First-principles data

1. monoclinic ordered Hf$_{0.5}$Zr$_{0.5}$Cl$_{4}$ (P2): PBE+D3(BJ) volume 28 Å³/atom
2. trigonal ordered NbWS$_{1.5}$Se$_{2.5}$ (P3m1): GFN1-xTB (tight binding) volume 18 Å³/atom
3. tetragonal Mn$_{3}$Cu$_{3}$CdAl$_{5}$ (P4mm): PBEsol volume 13 Å³/atom
4. inverse Heusler Mn$_{2}$NiSi (F$\bar{4}$3m): PET-OMat-S (machine-learned potential) (remark: not the ground state) volume 11 Å³/atom
5. hexagonal CuY$_{3}$S$_{3}$TeSe (P$\bar{6}$): PET-OMAD-S (machine-learned potential) volume 34 Å³/atom
6. CaF2 (Fm-3m), +3% uniaxial strain along [001]: revPBE+D3(BJ) volume 14 Å³/atom; vs lab value: unstrained CaF2 (Fm-3m): volume 13.59 Å³/atom (diffraction)
7. rhombohedral CoAl (R$\bar{3}$m), nonmagnetic calculation: PBE volume 12 Å³/atom
8. orthorhombic ordered Hf$_{0.25}$Zr$_{0.25}$Ti$_{0.5}$Se$_{2}$ (Pmm2), -2% (001) biaxial strain: GFN1-xTB (tight binding) (remark: doubtful: it relaxed to a cell whose proportions differ from the given one's by over 8%) volume 24 Å³/atom
9. tetragonal KIn$_{2}$CSb (P4mm), +3% (001) biaxial strain: r2SCAN volume 29 Å³/atom
10. monoclinic ordered Ge$_{0.25}$Si$_{0.75}$O$_{2}$ (P2/m), -1% (001) biaxial strain: PET-OMat-S (machine-learned potential) volume 8 Å³/atom
11. orthorhombic InB$_{3}$N$_{4}$ (Pmm2), under 1.5 GPa: rev-vdW-DF2 volume 10 Å³/atom
12. hexagonal ReB$_{2}$ (P6$_{3}$/mmc), under 8 GPa: PBEsol volume 9 Å³/atom
13. rhombohedral ordered In$_{0.5}$GaAl$_{0.5}$O$_{3}$ (R3), +1% uniaxial deformation along [1$\bar{1}$00]: SevenNet-0 (machine-learned potential) volume 11 Å³/atom
14. cubic TaNiSi (F$\bar{4}$3m): LAK volume 15 Å³/atom
15. PtPdSi (I-4m2): r2SCAN volume 15 Å³/atom
16. rutile GeO2 (P42/mnm), +1% biaxial strain in the (001) plane: r2SCAN volume 10 Å³/atom; vs lab value: unstrained GeO2 (P42/mnm): volume 9.22 Å³/atom (diffraction)
17. ZnTlGaO4 (R3m), +0.75% biaxial strain in the (10-10) plane: PBEsol volume 12 Å³/atom
18. trigonal Rb$_{2}$CuSbCl$_{6}$ (P$\bar{3}$m1): PBE+D4 volume 28 Å³/atom
19. trigonal Ni$_{5}$Cu$_{3}$In$_{4}$ (P3m1), -1% uniaxial deformation along [0001]: SevenNet-0 (machine-learned potential) volume 14 Å³/atom
20. MnNiO2 (P2/m): PET-OMat-S (machine-learned potential) volume 10 Å³/atom
21. In3Ga2AlP6 (Cm): PET-MAD-S 1.6+D3(BJ) (machine-learned potential) volume 23 Å³/atom
22. hexagonal AlB$_{5}$N$_{6}$ (P$\bar{6}$2m), -3% uniaxial deformation along [1$\bar{1}$00]: GFN1-xTB (tight binding) volume 10 Å³/atom
23. Ru2PtAgAl intermetallic (I4mm), +4.5% [110] uniaxial strain: MACE-MPA-0 (machine-learned potential) volume 15 Å³/atom
24. Heusler YCu$_{2}$In (Fm$\bar{3}$m): PBE volume 19 Å³/atom; vs lab value: volume 17.98 Å³/atom (diffraction)